First-principles data

| Crystal | Space group | System | Theory | Remark | Result | experiment |
|---|---|---|---|---|---|---|
| K2Li2PtO4 | C2/m, no. 12 | ε_[001] = +0.5%, uniaxial | HSE06 | - | V/N 12.1 Å3/atom | - |
| Mg2ZnO3 | Cc | - | r2SCAN | - | shortest center-to-vertex distance in the Zn coordination polyhedron 1.981 Å; distance from zinc to the furthest atom in its first coordination sphere 1.988 Å | - |
| NaMgAsO4 | I-4, no. 82 | - | r2SCAN | - | ΔHf -2.08 eV per atom | - |
| LiBSiS4 | I-4, no. 82 | - | PBEsol | - | c13 42.01 GPa; c33 66.35 GPa; c44 37.76 GPa; ν_VRH 0.278; longitudinal sound velocity vl (polycrystalline) 5.960 km/s; transverse sound velocity vt of the polycrystalline aggregate 3.308 km/s | - |
| Sn2PtS6 | P-3m1, no. 164 | - | rVV10 | - | minimum optical phonon frequency ω_min at the Γ point (imaginary modes negative) 25.75 cm⁻¹ | - |
| MnMoF6 | R-3 | - | r2SCAN+rVV10 | - | magnetic moment per atom 0.88 μB per atom | - |
| Cu2In | R3m, no. 160 | same cell size and shape as Ag2In | HSE06 | - | theoretical E_gap 0.00 eV | - |
| Zr2TiCu2In3 | Amm2 | - | PBEsol | - | magnetic moment per atom 0.04 μB per atom | - |
| PtSi2 | Cmce | on the lattice of NiSi2 | PBEsol | - | electron-phonon coupling constant λ 0.388; electron mean free path at 300 K 9.230 nm | - |
| Hf2Zr4Ga3N3 | P1, no. 1 | - | LDA | doubtful: it includes the strain energy of another functional's geometry | ΔHf -1.36 eV per atom | - |
| MgZnO2 | P4/nmm, no. 129 | -1% equibiaxial strain in (001) | DD-RSH-CAM | - | theoretical min. direct gap 6.125 eV | MgZnO2 (alloy, P63mc): band gap 4.5 eV (film) |
| Pb2CdS3 | Immm, no. 71 | - | PBEsol | - | B0 65 GPa | - |
| BaFeO3 | Pm-3m, no. 221 | -2.25% equibiaxial strain in (001), other strain components zero | HSE06 | - | minimum optical phonon frequency ω_min at the Γ point (imaginary modes negative) 162.7 cm⁻¹ | - |
| HgTlAs3O6 | R3, no. 146 | - | MACE-MPA-0 (machine-learned potential) | - | ΔHf -1.10 eV per atom | - |
| Pd2InGa | P4/mmm, no. 123 | - | HISS | - | minimum optical phonon frequency ω_min at the Γ point (imaginary modes negative) 75.10 cm⁻¹ | - |
| CuAu-ordered CuAlSe2 | - | ε_[110] = +1.6%, uniaxial | PET-MAD-S 1.6+D3(BJ) (machine-learned potential) | - | minimum optical phonon frequency ω_min at the Γ point (imaginary modes negative) 67.34 cm⁻¹ | - |
| BaSrAg4Ge2Si2 | Amm2, no. 38 | +3% equibiaxial strain in (001) | PBEsol | - | density of electronic states g(E) within roughly 0.2 eV on either side of the Fermi level 0.348 states/eV per atom; half-trace of the in-plane stress tensor (compression negative) 2.953 GPa | - |
| Ruddlesden-Popper Sr2TiO4 | I4/mmm | +1.5% biaxial strain in the (110) plane | SCAN+rVV10 | - | V/N 13.8 Å3/atom | unstrained Sr2TiO4 (I4/mmm): volume 13.58 Å³/atom (diffraction) |
| Al4SeS5 | Cm, no. 8 | - | LDA | - | theoretical E_gap 1.21 eV | - |
| AlB2N3 | Imm2, no. 44 | ε_[010] = -1.5%, uniaxial | LAK | - | total energy per atom referenced to zero strain 3.495 meV atom⁻¹; stress along the uniaxial loading direction (positive for tension) -9.584 GPa | - |
| SrNiTeO6 | P312 | +1.2% biaxial strain in the (0001) plane | PBEsol | - | theoretical min. direct gap 1.134 eV | - |
| ZnAt2 | P-3m1, no. 164 | - | HSE06+D3 | - | theoretical E_gap 2.18 eV | - |
| V8Rh | I4/mmm, no. 139 | ε_[001] = +2.4%, uniaxial | PBEsol | without LO-TO splitting | maximum zone-center phonon frequency (no LO-TO splitting) 326 cm⁻¹ | - |
| Ti4GeSiC2 | P-6m2 | - | PET-OMat-S (machine-learned potential) | - | Voigt–Reuss–Hill shear modulus 111.9 GPa; VRH-averaged elastic modulus E 272.4 GPa; c11 288.2 GPa; c12 95.70 GPa; c13 86.72 GPa; c33 333.5 GPa | - |
| Sr2CaAg3 | P4/mmm | - | r2SCAN | - | crystal density 5.308 g/cm^3; average nearest-neighbor distance 3.261 Å; lattice parameter a 3.849 Å; lattice parameter c 11.38 Å; mean first-shell distance at the Ag site 3.476 Å | - |
| VS | P-6m2, no. 187 | - | r2SCAN | - | c13 88.89 GPa; c33 439.6 GPa; c44 133.1 GPa; ν_VRH 0.207; longitudinal sound velocity vl (polycrystalline) 8.166 km/s; transverse sound velocity vt of the polycrystalline aggregate 4.964 km/s | - |
| Al4NP2As | Pmm2, no. 25 | ε_[001] = +0.5%, uniaxial | r2SCAN | doubtful | εs 11.3 | - |
| La2CoCuC | P4/mmm, no. 123 | - | HISS | - | V/N 20.2 Å3/atom | - |
| ecandrewsite (ZnTiO3) | - | - | PBEsol | - | theoretical E_gap 3.07 eV | band gap 3.1 eV |
| Sc2S | P63mc, no. 186 | - | PBEsol | without LO-TO splitting | maximum zone-center phonon frequency (no LO-TO splitting) 353 cm⁻¹ | - |
| Sn3Si5GeC3 | Cm | - | PBEsol | - | B0 102 GPa | - |
| In4Ga2P3As3 | P3m1, no. 156 | - | rSCAN | doubtful: it includes the strain energy of another functional's geometry | ΔHf -0.38 eV per atom | - |